Calculated properties

| formula | symmetry | case | experiment | theory | remark | result |
|---|---|---|---|---|---|---|
| NiAs-type IrSn | - | - | - | PBEsol | - | DOS within ~0.2 eV of EF 0.419 states/eV per atom; mean magnitude of the group velocity on the Fermi surface 7.127 10⁵ m/s |
| AgBiCl4 | C2/m | - | - | PBE+D3(BJ) | - | conduction-band effective mass 0.76 mₑ |
| HfW2TiO8 | Cmmm | -0.5% uniaxial deformation along [001] | - | PBEsol | - | cell volume per atom 11.2 Å^3/atom |
| Mn6IrNi | P-6m2 | - | - | MACE-MPA-0 (machine-learned potential) | - | cell volume per atom 11.5 Å^3/atom |
| cuprostibite (Cu2Sb) | - | - | volume 16.28 Å³/atom (diffraction) | AM05 | - | cell volume per atom 15.7 Å^3/atom |
| ZnHfO3 | R3c | +2% equibiaxial strain in (11-20) | - | PBE | - | lattice parameter a 5.390 Å; length of lattice vector c 14.75 Å; crystallographic density Dx 7.973 g/cm3; mean nearest-neighbour (NN) spacing 2.008 Å; smallest first-neighbour distance of hafnium 2.070 Å; maximum first-shell bond length around hafnium 2.157 Å |
| Ta3Nb2C5 | R-3m | +1% biaxial strain in the (0001) plane | - | PBE | - | DOS within ~0.2 eV of EF 0.355 states/eV per atom; E(ε) − E(0) 4.250 meV/atom; mean biaxial stress (tension positive) 5.888 GPa |
| Ruddlesden-Popper Sr2HfO4 | - | - | - | LDA | - | calculated minimum vertical band gap 3.655 eV |
| Al2CS | R3m | -1% equibiaxial strain in (0001) | - | r²SCAN+D3(BJ) | - | calculated minimum vertical band gap 2.169 eV |
| orthorhombic SiSe2 | - | -1.5% equibiaxial strain in (001) | - | CHGNet 0.3.0+D3(BJ) (machine-learned potential) | - | softest optical mode frequency at q = 0 (negative if unstable) 46.42 cm-1 |
| InNa2AgO2 | I4mm | - | - | r²SCAN+D4 | - | E_f -0.93 eV atom⁻¹ |
| Ba2SnTiO6 | P4/mmm | - | - | PET-OMAD-S (machine-learned potential) | - | cell volume per atom 13.3 Å^3/atom |
| SiGe | P-6m2 | - | - | PET-OMAD-S (machine-learned potential) | - | cell volume per atom 21.2 Å^3/atom |
| Fe3Co | Pm-3m | - | Fe3Co (phase not stated): saturation moment per atom 2.5 μB (approximate peak value of Fe-Co alloys near this composition) | revPBE | - | magnetic moment 2.34 μB/atom |
| cubic Li3Bi | - | - | a = 6.722 Å (Fe3Si type), density 5.03 g/cm³ (cubic, X-ray) | PBE | - | lattice parameter a 6.715 Å; crystallographic density Dx 5.041 g/cm3; mean nearest-neighbour (NN) spacing 2.908 Å |
| BaPbZr2O6 | Pm | - | - | MACE-MPA-0 (machine-learned potential) | without LO-TO splitting | highest Γ-point phonon frequency 721 cm-1 |
| IrMoO5 | Pmma | applied [001]–[010] shear of +3.6% | - | PBEsol | - | DOS within ~0.4 eV of EF 0.362 states/eV per atom; E(ε) − E(0) 3.144 meV/atom; shearing stress 2.453 GPa |
| Fe6Zn2BN | P4/mmm | - | - | PBE | - | crystallographic density Dx 7.476 g/cm3; mean nearest-neighbour (NN) spacing 2.033 Å; lattice parameter a 3.790 Å; length of lattice vector c 7.586 Å; average distance from the Fe site to its 2 nearest neighbors 1.896 Å |
| CrVO3 | R3c | +1.5% shear strain between [1-100] and [11-20] | - | LDA | - | magnetic moment 0.20 μB/atom |
| InSe | I4/mcm | fixed InTe cell | - | PBE | - | softest optical mode frequency at q = 0 (negative if unstable) -39.11 cm-1 |
| WMoTe4 | P2_1/m | -3.6% uniaxial deformation along [010] | - | r²SCAN+D3(BJ) | - | maximum first-shell bond length around molybdenum 2.877 Å; mean lateral strain ε_lat 1.468 % |
| Li3SbNi2O6 | C2/m | C2/m site ordering, fraction of unlike pairs = 56% | - | PBE | doubtful | calculated energy gap 0.94 eV |
| Co4HfZrSi4 | C2/m | (100) biaxial strain, ε∥ = +1.5%, ε⊥ = 0 | - | PET-OMAD-S (machine-learned potential) | - | E(ε) − E(0) 7.568 meV/atom; mean biaxial stress (tension positive) 5.957 GPa |
| SbGaSe2Te | R3m | - | - | optB88-vdW | - | calculated energy gap 0.00 eV |
| SiGe5P8 | Pm | - | - | PET-MAD-S 1.6 (machine-learned potential) | without LO-TO splitting | highest Γ-point phonon frequency 506 cm-1 |
| Cu | Fm-3m | - | volume 11.79 Å³/atom (293 K, diffraction) | PBEsol | - | cell volume per atom 11.3 Å^3/atom |
| CaTi2S4 | P2/m | - | - | LDA | doubtful: it includes the strain energy of another functional's geometry | E_f -1.78 eV atom⁻¹ |
| LaTeCl | P4/nmm | -1.2% uniaxial deformation along [110] | - | PBEsol | - | cell volume per atom 27.2 Å^3/atom |
| Sr2HfTiO6 | Pmm2 | - | - | rSCAN | doubtful: it includes the strain energy of another functional's geometry | E_f -3.60 eV atom⁻¹ |
| Sn2C3Si3 | R3m | - | - | SCAN | doubtful: it includes the strain energy of another functional's geometry | E_f 1.18 eV atom⁻¹ |
| CoNiGeSi | Pmc2_1 | -4.5% uniaxial deformation along [100] | - | PBEsol | - | cell volume per atom 12.1 Å^3/atom |
| Na3LiS4 | P3m1 | -1% equibiaxial strain in (0001) | - | r²SCAN0 | - | calculated minimum vertical band gap 3.253 eV |